Calculations on S1 Se1 Y1 [Cm] with HSE yield a unit-cell parameter a of 9.096 Å, a lattice parameter b of 4.377 Å, a cell length c of 7.464 Å, a D_calc of 4.489 g/cc, a mean NN distance of 2.593 Å and a ∠(a, c) of the conventional cell of 95.44 degrees.

Calculations on S5 Se2 Sn4 Te1 [P3m1] with r2SCAN+D3(BJ) yield a unit-cell parameter a of 3.751 Å, a cell length c of 24.51 Å, a D_calc of 5.121 g/cc, a mean NN distance of 2.637 Å, a shortest Sn–neighbor distance in the first coordination shell of 2.594 Å and a largest Sn–ligand distance in the first coordination shell of 2.883 Å.

With HSE, we obtain for S4 Se1 Sr6 Te1 [C2/m] (1.5 GPa) a unit-cell parameter a of 7.519 Å, a lattice parameter b of 13.01 Å, a cell length c of 7.515 Å, a D_calc of 4.132 g/cc, a mean NN distance of 2.985 Å and a shortest S–neighbor distance in the first coordination shell of 2.948 Å.

Calculations on Al6 Si5 [R-3c] with HSE yield a unit-cell parameter a of 11.27 Å, a cell length c of 11.46 Å, a D_calc of 2.390 g/cc, a mean NN distance of 2.455 Å, a shortest Si–neighbor distance in the first coordination shell of 2.369 Å and a largest Si–ligand distance in the first coordination shell of 2.595 Å.

With GGA-PBEsol, we obtain for CsUAuTe3 [Cmcm] a unit-cell parameter a of 4.319 Å, a lattice parameter b of 16.91 Å, a cell length c of 11.14 Å, a D_calc of 7.761 g/cc, a mean NN distance of 2.953 Å and a shortest Au–neighbor distance in the first coordination shell of 2.722 Å.

Calculations on NaP3O8 [C2/m] (-3% uniaxial strain along [001]) with HSE yield a unit-cell parameter a of 7.577 Å, a lattice parameter b of 4.846 Å, a cell length c of 7.259 Å, a D_calc of 3.041 g/cc, a mean NN distance of 1.602 Å and a shortest P–neighbor distance in the first coordination shell of 1.460 Å.

Calculations on Mn1 Pt7 Si2 [I4/mmm] (uniaxial strain ∥ [001]: -3%) with GGA-PBEsol yield a unit-cell parameter a of 3.973 Å, a cell length c of 18.87 Å, a D_calc of 16.46 g/cc, a mean NN distance of 2.490 Å, a shortest Mn–neighbor distance in the first coordination shell of 2.752 Å and a largest Mn–ligand distance in the first coordination shell of 2.809 Å.

With HSE, we obtain for rutile SnO2 [P42/mnm] a unit-cell parameter a of 4.760 Å, a cell length c of 3.193 Å, a D_calc of 6.920 g/cc, a mean NN distance of 2.060 Å, a shortest O–neighbor distance in the first coordination shell of 2.060 Å and a largest O–ligand distance in the first coordination shell of 2.062 Å. As measured, it has a = 4.73, c = 3.18 Å (cassiterite) and a density of 6.95 g/cm³ (298 K).

Calculations on Cs2NbI6 [Fm-3m] with r²SCAN yield a unit-cell parameter a of 11.65 Å, a D_calc of 4.701 g/cc, a mean NN distance of 3.101 Å, a shortest Cs–neighbor distance in the first coordination shell of 4.122 Å and a largest Cs–ligand distance in the first coordination shell of 4.122 Å.

With rev-vdW-DF2, we obtain for Pb1 Se1 Sn1 Te1 [P4/nmm] ((001) in-plane biaxial strain of +0.75%) a unit-cell parameter a of 4.459 Å, a cell length c of 12.55 Å, a D_calc of 7.084 g/cc, a mean NN distance of 3.047 Å, a shortest Pb–neighbor distance in the first coordination shell of 3.125 Å and a largest Pb–ligand distance in the first coordination shell of 3.203 Å.

With r²SCAN, we obtain for tungsten mononitride [P63mc] a unit-cell parameter a of 5.728 Å, a cell length c of 5.749 Å, a D_calc of 16.09 g/cc, a mean NN distance of 2.167 Å, a shortest N–neighbor distance in the first coordination shell of 2.150 Å and a largest N–ligand distance in the first coordination shell of 2.237 Å. In the lab, WN (hexagonal, P-6m2) shows a density of 15940 kg/m³.

With GGA-PBEsol, we obtain for vanadium monotelluride [Cmcm] a unit-cell parameter a of 4.196 Å, a lattice parameter b of 7.202 Å, a cell length c of 5.472 Å, a D_calc of 7.171 g/cc and a mean NN distance of 2.754 Å.

With r²SCAN, we obtain for Ga1 O2 V1 [R-3m] a unit-cell parameter a of 2.791 Å, a cell length c of 19.53 Å, a D_calc of 5.774 g/cc and a mean NN distance of 2.009 Å.

With r²SCAN, we obtain for Ba1 Zn2 [Imma] a unit-cell parameter a of 5.055 Å, a lattice parameter b of 8.104 Å, a cell length c of 7.539 Å, a D_calc of 5.765 g/cc and a mean NN distance of 2.899 Å.

With r²SCAN, we obtain for Al2 Ti1 [Cmmm] a unit-cell parameter a of 3.914 Å, a lattice parameter b of 12.08 Å, a cell length c of 3.990 Å, a D_calc of 3.587 g/cc, a mean NN distance of 2.720 Å and a shortest Al–neighbor distance in the first coordination shell of 2.708 Å. Experiment gives it a = 3.959, b = 12.094 Å (diffraction, on the paper's own axes). Experiment gives Al2 Ti1 (I41/amd) a density of 3.512 g/cm³ (X-ray density).

With r²SCAN, we obtain for Ge2 S2 Sn1 Te1 [P-3m1] a unit-cell parameter a of 4.057 Å, a cell length c of 9.882 Å, a D_calc of 5.372 g/cc and a mean NN distance of 2.817 Å.